1. HfTi3N4 [R-3m]: PBEsol volume 9.8 Å3/atom
2. zinc-blende InSb [F-43m], -2% uniaxial strain along [001]: PBE volume 35.9 Å3/atom [experiment: unstrained InSb (F-43m): volume = 33.85 Å³/atom (diffraction)]